| compound | symmetry | theory | remark | result | experiment |
|---|---|---|---|---|---|
| Fe2P-type Mn2P | P-62m | r2SCAN | the magnetic order is undecided | site magnetic moment (max.) 3.47 μ_B; spontaneous magnetization 1.29 T; absolute value of the spin polarization at E_F 33 %; FM stabilisation energy against the most favourable competing order -26 meV per magnetic atom | ordered moment 0.02 μB (hexagonal, for Mn, 4.2 K, Mn I site) |
| CrIr2MoO10 | Pc | r2SCAN | the magnetic order is undecided | site magnetic moment (max.) 0.34 μ_B; spontaneous magnetization 0.00 T; absolute value of the spin polarization at E_F 0.00 % | - |
| Sr4CaSi2 (strontium calcium silicide) | P2_1/m, monoclinic | r2SCAN | the magnetic order is undecided | site magnetic moment (max.) 0.08 μ_B; spontaneous magnetization 0.01 T; absolute value of the spin polarization at E_F 18 % | - |
| Sr2CrOsO6 | R-3 | r2SCAN | - | site magnetic moment (max.) 2.22 μ_B; spontaneous magnetization 0.00 T; FM stabilisation energy against the most favourable competing order -263 meV per magnetic atom | ordered moment 2.03 μB (for Cr, give or take 0.3, at 2 K, by neutron diffraction, on a powder), saturation moment per atom 0.022 μB (polycrystal, 4.5 K, vibrating-sample magnetometry up to 35 T) |
| Cr2SnBi4 intermetallic | P-1, triclinic | r2SCAN+rVV10 | - | site magnetic moment (max.) 2.88 μ_B; spontaneous magnetization 0.00 T; absolute value of the spin polarization at E_F 0.00 % | - |
| Ba2La2NbAs5 (barium lanthanum niobium arsenide) | I4/mmm, tetragonal | r2SCAN | - | site magnetic moment (max.) 0.27 μ_B; spontaneous magnetization 0.00 T; absolute value of the spin polarization at E_F 0.00 %; FM stabilisation energy against the most favourable competing order -6 meV per magnetic atom | - |
| FeRhAl2 | P4/mmm | r2SCAN | - | site magnetic moment (max.) 2.20 μ_B; spontaneous magnetization 0.00 T; absolute value of the spin polarization at E_F 0.00 %; FM stabilisation energy against the most favourable competing order -46 meV per magnetic atom | - |
| MgInMoO4 | Imma | r2SCAN+U | - | site magnetic moment (max.) 1.74 μ_B; spontaneous magnetization 0.00 T; FM stabilisation energy against the most favourable competing order -100 meV per magnetic atom | - |
| Li2CrNb2S6 (lithium chromium niobium sulfide) | P-3m1, trigonal | r2SCAN+rVV10 | - | site magnetic moment (max.) 2.63 μ_B; spontaneous magnetization 0.00 T; absolute value of the spin polarization at E_F 0.00 %; FM stabilisation energy against the most favourable competing order -40 meV per magnetic atom | - |
| InVTe3 (indium vanadium telluride) | Pc, monoclinic | r2SCAN+rVV10 | the magnetic order is undecided | site magnetic moment (max.) 2.55 μ_B; spontaneous magnetization 0.00 T; absolute value of the spin polarization at E_F 100 %; FM stabilisation energy against the most favourable competing order -19 meV per magnetic atom | - |
| Hf3O5 (hafnium oxide) | P2_1, monoclinic | r2SCAN | the magnetic order is undecided | site magnetic moment (max.) 0.12 μ_B; spontaneous magnetization 0.02 T; absolute value of the spin polarization at E_F 27 % | - |
| Ru2VO4F2 | Pnnm, orthorhombic | r2SCAN+U | the magnetic order is undecided | site magnetic moment (max.) 2.27 μ_B; spontaneous magnetization 0.00 T; absolute value of the spin polarization at E_F 0.00 %; FM stabilisation energy against the most favourable competing order -2 meV per magnetic atom | - |
| FeTaO4 (iron tantalum oxide) | P2/c, monoclinic | r2SCAN+U+rVV10 | - | site magnetic moment (max.) 3.94 μ_B; spontaneous magnetization 0.00 T; FM stabilisation energy against the most favourable competing order -37 meV per magnetic atom | FeTaO4 (P42/mnm): ordered moment 2.96 μB (for Fe, 77 K) |
| AgTaSb2Te6 | P-3m1 | r2SCAN+rVV10 | the magnetic order is undecided | site magnetic moment (max.) 0.69 μ_B; spontaneous magnetization 0.04 T; absolute value of the spin polarization at E_F 10 %; FM stabilisation energy against the most favourable competing order 0.0 meV per magnetic atom | - |
| CrSbO3 | R-3 | r2SCAN+U+rVV10 | - | site magnetic moment (max.) 2.39 μ_B; spontaneous magnetization 0.00 T; FM stabilisation energy against the most favourable competing order -48.5 meV per magnetic atom | - |
| Ni2CoMoO6 | Cc | r2SCAN+U | - | site magnetic moment (max.) 2.46 μ_B; spontaneous magnetization 0.00 T; FM stabilisation energy against the most favourable competing order -24 meV per magnetic atom | - |